Simulation summary

La$_{2}$TiGaO$_{6}$ [P4/mmm]
functional: DFT-PBEsol
average volume per atom: 11.8 Å³/atom

w-InN
functional: DFT (LDA)
average volume per atom: 15.1 Å³/atom
experimental value: volume = 15.39 Å³/atom (diffraction)

ST12 Ge, +1.5% uniaxial strain along [110]
functional: MACE-MPA-0 (machine-learned potential)
average volume per atom: 22.1 Å³/atom
experimental value: unstrained Ge (P43212): volume = 20.45 Å³/atom (diffraction)

Gd$_{2}$Pd$_{3}$Ge$_{2}$ [Pmma]
functional: PBE+U
unit cell dimension a: 9.598 Å
unit-cell parameter b: 4.271 Å
cell length c: 6.976 Å

In$_{4}$PAs$_{3}$ [P$\bar{4}$3m]
functional: rSCAN
average volume per atom: 27.6 Å³/atom

NaYZr$_{2}$O$_{6}$ [Amm2], started as Cm
functional: HSE06@PBE
calculated band gap E$_{g}$: 4.94 eV

TaWC$_{2}$ [P3m1], -3.6% uniaxial strain along [1-100]
functional: DFT-PBE
calculated band gap E$_{g}$: 0.00 eV

Fe$_{7}$PtMnNi$_{5}$ [P4mm]
functional: DFT-PBEsol
remark: doubtful
density ρ: 9.934 g cm⁻³
mean nearest-neighbor separation: 2.478 Å
unit cell dimension a: 2.519 Å
cell length c: 24.61 Å
⟨d⟩ from the Pt site to its 12 NNs: 2.610 Å

wurtzite AlSb
functional: PET-OMat-S (machine-learned potential)
average volume per atom: 30.2 Å³/atom
experimental value: AlSb (F-43m): volume = 28.86 Å³/atom (diffraction)

Ta [Im$\bar{3}$m]
functional: PBEsol+SOC
average DOS within approximately ±0.2 eV of the Fermi level: 1.377 states/eV per atom
Fermi velocity averaged over the Fermi surface: 5.917 10⁵ m/s

Li$_{2}$MnF$_{6}$ [P$\bar{3}$1c], spins alternating (0001) planes
functional: DFT-PBE
density ρ: 3.111 g cm⁻³
mean nearest-neighbor separation: 1.890 Å

MgMnO2 [C2/m]
functional: DFT (LDA)
magnetic moment per atom: 0.00 Bohr magnetons per atom

SnSi2O6 [C2], -2.25% biaxial strain in the (001) plane
functional: DFT-PBEsol
unit cell dimension a: 8.993 Å
unit-cell parameter b: 4.759 Å
cell length c: 5.739 Å
density ρ: 3.663 g cm⁻³
mean nearest-neighbor separation: 1.662 Å
shortest bond length from Si to its first coordination sphere: 1.623 Å

CaF$_{2}$ [Pmc2$_{1}$]
functional: DFT-r2SCAN
remark: doubtful: it includes the strain energy of another functional's geometry
formation energy from the elements: -4.04 eV/atom
experimental value: CaF2 (fluorite, Fm-3m): formation enthalpy = -1219.6 kJ/mol (298.15 K)

ZrMoCN [P3m1], +3% uniaxial strain along [0001], other dimensions held
functional: DFT (LDA)
calculated band gap E$_{g}$: 0.00 eV

Li$_{2}$GeMoO$_{6}$ [R$\bar{3}$], at 4 GPa
functional: rSCAN
remark: doubtful
conduction-band effective mass: 1.58 m₀

CSi5N8 [R-3m]
functional: DFT-PBE
average volume per atom: 8.1 Å³/atom

α-Pb3V2O8 [C2]
functional: PBE+U
average volume per atom: 16.0 Å³/atom
experimental value: Pb3V2O8 (R-3m): volume = 16.27 Å³/atom (diffraction)

TiCoCu$_{2}$ [Pmmm]
functional: DFT-PBE
magnetic moment per atom: 0.10 Bohr magnetons per atom

1T-NiTe2 [P-3m1], +2% biaxial strain in the (0001) plane
functional: PBE+D3(BJ)
remark: without LO-TO splitting
highest optical phonon frequency at Γ: 213 1/cm

SbBN2 [P3m1], on the lattice of AlBN2
functional: rev-vdW-DF2
mean nearest-neighbor separation: 1.756 Å
mean first-shell distance at the Sb site: 2.131 Å

rutile-type SiO$_{2}$, at 5 GPa
functional: PET-OMat-S (machine-learned potential)
lowest optical phonon frequency at Γ (imaginary shown as negative): 179.7 1/cm

YLuO$_{3}$ [P$\bar{3}$m1]
functional: DFT-PBEsol
unit cell dimension a: 3.584 Å
cell length c: 11.42 Å
density ρ: 8.155 g cm⁻³
mean nearest-neighbor separation: 2.225 Å
shortest bond length from Lu to its first coordination sphere: 2.144 Å
maximum first-shell bond length around lutetium: 2.490 Å

Sc2GaN3 [P-3m1], +0.5% biaxial strain in the (0001) plane
functional: PET-OMAD-S (machine-learned potential)
elastic strain energy: 0.757 meV atom⁻¹
half-trace of the in-plane stress tensor (compression negative): 2.286 GPa

rutile SnO$_{2}$
functional: mBJ
calculated minimum direct band gap: 2.846 eV
experimental value: band gap = 3.6 eV (tetragonal)

MgCdZnSe$_{3}$ [P3m1]
functional: DFT-PBEsol
average volume per atom: 20.4 Å³/atom

LiCuBi [F$\bar{4}$3m]
functional: vdW-DF-cx
remark: without LO-TO splitting
highest optical phonon frequency at Γ: 291 1/cm

Pt$_{3}$S$_{3}$Te$_{2}$Se, two-dimensional (2D) nanosheet
functional: DFT-PBE
remark: doubtful
E$_{vac}$ − E$_{VBM}$: 5.00 eV

Sr$_{2}$CoMnO$_{5}$ [P4/mmm], -1.2% uniaxial strain along [001]
functional: DFT-PBE
unit cell dimension a: 5.497 Å
cell length c: 3.736 Å
density ρ: 5.428 g cm⁻³
mean nearest-neighbor separation: 2.061 Å
shortest bond length from O to its first coordination sphere: 1.868 Å
maximum first-shell bond length around oxygen: 2.003 Å

GeSnO4 [F-43m]
functional: DFT-r2SCAN
remark: doubtful: it includes the strain energy of another functional's geometry
formation energy from the elements: -1.49 eV/atom

WMoAl$_{10}$ [P312]
functional: DFT-PBEsol
average volume per atom: 15.2 Å³/atom

Li2NbBiO6 [R3], -1.6% uniaxial strain along [1-100]
functional: DFT-PBEsol
elastic strain energy: 1.115 meV atom⁻¹
uniaxial stress (tension positive): -1.680 GPa